First-principles data

[WC] NaNbO3 (R3c), +1.6% biaxial strain in the (0001) plane: volume = 12 Å³/atom; vs experimental value: unstrained NaNbO3 (R3c): volume = 11.93 Å³/atom (84 K, diffraction)